Calculated properties

MnFeTe2 in P-3m1 by GGA-PBEsol -> magnetic moment 1.21 μB/atom
RuCoAl4 in R-3m, no. 166, (11-20)-oriented surface, t_film = 8.1 Å by SevenNet-l3i5 (machine-learned potential) -> γ_surf 1.23 J m-2
zirconium, (111) film, ~10 Å thick, outermost Zr replaced by Ti by GGA-PBEsol -> magnetic moment 0.52 μB/atom
PbSnO2 in P4mm, sheet, 3 layers by LDA (remark: doubtful) -> valence band maximum below the vacuum level 5.64 eV
ordered Sn0.2Si0.8C in R3m, no. 160, neutral point defect Sn_i, 30 atoms per supercell, pure elements as reference by GGA-PBE -> E_form 9.12 eV
Fe3Co, (010) film, thickness ≈ 8 Å, indexed as {110} in the underlying cubic cell, Cu substituted for the outermost Co by GGA-PBE -> magnetic moment 2.17 μB/atom
CrMo3C2N2 in P-3m1, no. 164 by MACE-MPA-0 (machine-learned potential) -> E_form -0.15 eV/atom
In6SbAs4P in Cm, no. 8 by GGA-PBEsol -> K0 54 GPa
cubic caesium lead bromide by GGA-PBEsol -> volume per atom 40.4 A^3/atom; vs experiment: volume 40.45 Å³/atom (diffraction)
alpha-Ga2O3 in R-3c, (10-11) surface, 4.2 Å film by HSE06@PBE -> valence band maximum below the vacuum level 8.44 eV
ZrTiH2 in Pm by GGA-PBE -> length of lattice vector a 5.722 Å, lattice parameter b 3.124 Å, c-axis lattice parameter 7.819 Å, density ρ 5.049 g/cm³, mean nearest-neighbour distance 1.924 Å, ∠(a, c) of the conventional cell 95.14 degrees
3R-molybdenum(IV) selenide in R3m, no. 160, sheet, 1 ML by PBE+D3(BJ) (remark: doubtful) -> me* 0.58 m₀
TiSiC2 in P63mc, no. 186, point defect Sb_Si, x_Sb = 12.5% by GGA-PBE -> length of lattice vector a 3.259 Å, c-axis lattice parameter 10.59 Å, ⟨d⟩ from the doped site to its 4 NNs 2.128 Å, ΔV/V (per-atom volumes) 2.969 %
Ge2BiSb3Te8 in Pm, no. 6 by rev-vdW-DF2 (remark: doubtful: the gap is so narrow that the bands may be inverted) -> me* 0.12 m₀
ordered Zr0.75Ti0.25N in P4/mmm, no. 123, neutral point defect Va_Zr (site 1 of 2), 32-atom simulation cell, +0.75% equibiaxial strain parallel to (001) by GGA-PBE -> mean outward relaxation of the nearest neighbours around the defect 0.088 Å, maximum host-atom displacement Δr_max 0.113 Å
GaAlO3 in R3c, no. 161, (11-20)-oriented surface, t_film = 9.8 Å by HSE06@PBE -> valence band maximum below the vacuum level 8.40 eV
ordered GaSe0.5S0.5 in R3m, no. 160, sheet, 1 ML by LDA (remark: doubtful: it includes the strain energy of another functional's geometry) -> E_form -0.58 eV/atom
graphite (carbon) in P63/mmc, no. 194 by AM05 -> computed HOMO-LUMO energy gap ΔEHL 0.000 eV
magnesium germanium diarsenide in Pna21, no. 33, (010)-oriented surface, t_film = 8.4 Å by GGA-PBEsol -> mean nearest-neighbour distance 2.438 Å, geometric slab thickness excluding atomic radii 7.238 Å, shortest interatomic distance d_min 2.310 Å
indium metal, (001) film, ~12 Å thick, outermost In replaced by Ti by GGA-PBE -> mean nearest-neighbour distance 3.003 Å, distance between the outermost atomic planes 8.302 Å, substituent–host nearest-neighbor distance in the film 2.907 Å
Ta2W2CN3 in Cmm2, neutral W-on-Ta antisite, 32-atom cell by LDA -> DOS near EF (about ±0.4 eV) 0.275 states/eV per atom
TiTaSi4 in F222, no. 22 by GGA-PBEsol -> DOS near EF (about ±0.4 eV) 0.270 states/eV per atom
ordered Sb2Se1.5Te1.5 in C2/m, no. 12, (010)-oriented surface, t_film = 8.3 Å by GGA-PBE -> conduction band minimum below the vacuum level 4.08 eV
LaBi2Pb in P4/mmm, no. 123 by r2SCAN+SOC -> DOS near EF (about ±0.4 eV) 0.593 states/eV per atom